Simulation summary

Task: estimate the DFT (PBEsol) result for Cu3GaN (Pm-3m) (at 2.5 GPa).
Answer: V/N 11.8 Å³ per atom

Task: estimate the PET-OMAD-S (machine-learned potential) result for TaHfCN (R3m, no. 160).
Answer: V/N 11.2 Å³ per atom

Task: estimate the MACE-MPA-0 (machine-learned potential) result for SrMgS2 (R-3m, no. 166).
Answer: V/N 22.5 Å³ per atom

Q: What does MACE-MPA-0 (machine-learned potential) give for Ga5P2As2Sb (I-4m2, no. 119)?
A: The V/N is 23.6 Å³ per atom.

Q: What does r2SCAN+D3(BJ) give for GaB5N3P3 (P3m1)?
A: The V/N is 9.7 Å³ per atom.

Q: What does DFT (PBEsol) give for Al4PAs3 (Pmm2, no. 25) (under biaxial strain of +2.25% in the (001) plane)?
A: The V/N is 22.8 Å³ per atom.

Q: What does PET-OMat-S (machine-learned potential) give for ZrSi2 (I4/mmm)?
A: The V/N is 16.5 Å³ per atom.
When ZrSi2 (Cmcm) is measured, the volume is 16.71 Å³/atom (diffraction).

Task: estimate the GFN1-xTB (tight binding) result for Sn3Ge3Si4 (Imm2, no. 44) (under biaxial strain of +1.5% in the (001) plane).
Answer: V/N 25.9 Å³ per atom

Task: estimate the PBE+D3(BJ) result for KRbSn2O3 (R-3m, no. 166) (under biaxial strain of -0.8% in the (0001) plane).
Answer: V/N 22.6 Å³ per atom

Q: What does r2SCAN+rVV10 give for Sn2GeSi (P-4m2)?
A: The V/N is 27.8 Å³ per atom.

Q: What does MACE-MPA-0+D3(BJ) (machine-learned potential) give for Cs2HgF4 (I4/mmm, no. 139)?
A: The V/N is 22.9 Å³ per atom.

Q: What does DFT (PBE) give for Pt2NiAg2Cu7 (Pmmm, no. 47) (under biaxial strain of -3.6% in the (001) plane)?
A: The V/N is 13.2 Å³ per atom.

Task: estimate the DFT (PBE) result for Ti2HgN2 (P4mm, no. 99) (at 10 GPa).
Answer: V/N 15.2 Å³ per atom

Q: What does DFT (PBEsol) give for Ag2CuSb (P3m1, no. 156) (at 2.5 GPa)?
A: The V/N is 17.5 Å³ per atom.

Task: estimate the PET-OMAD-S+D3(BJ) (machine-learned potential) result for In2SeS (P-3m1, no. 164) (under biaxial strain of -3% in the (0001) plane).
Answer: V/N 25.0 Å³ per atom

Task: estimate the MACE-MPA-0 (machine-learned potential) result for PdCo (P-6m2, no. 187).
Answer: V/N 13.4 Å³ per atom